When AgZnVO4 in I-4 (+0.8% biaxial strain in the (100) plane) is calculated with DFT-r2SCAN, the lowest optical phonon frequency at Γ (imaginary shown as negative) is 63.20 1/cm. We ran DFT-PBEsol on Zn2SSe in P-4m2 (+1.6% biaxial strain in the (001) plane) and found that its static k value is 9.9. When Al₂ScYN₄ in R3m (biaxially strained by -0.8% in the (101̄0) plane) is calculated with DFT-r2SCAN, the lattice parameter a is 3.115 Å, the length of lattice vector c is 30.20 Å, the crystal density is 4.819 g/cc, the average nearest-neighbor distance ⟨d_NN⟩ is 2.154 Å, the d_min(Al–first shell) is 2.090 Å and the longest center-to-vertex distance in the Al coordination polyhedron is 2.157 Å. We ran vdW-DF3-opt1 on Sn₂Ge₂S₂TeSe in Pm and found that its harmonic mean of the directional hole effective masses is 0.424 m_e and its E_mix (ref. SnGeSSe and SnGeSTe, both Pmn21) is 4.504 meV atom⁻¹. When BaPdO3 in P63/mmc is calculated with DFT-r2SCAN, the total energy with respect to the P63mc structure is 9.39 meV atom⁻¹. We ran r²SCAN+rVV10 on VTe2 in P-6m2 (+2% biaxial strain in the (0001) plane) and found that its V/N is 27.6 Å3/atom. In the lab, unstrained VTe2 (C2/m) shows a volume of 24.47 Å³/atom (diffraction). When Hf2TiSe6 in R-3 (+1.5% biaxial strain in the (0001) plane) is calculated with HSE06+D3(BJ), the calculated E_gap is 0.48 eV. We ran DFT-HSE06 on Cd3SSe2 in P3m1 and found that its formation energy from the elements is -0.75 eV atom⁻¹.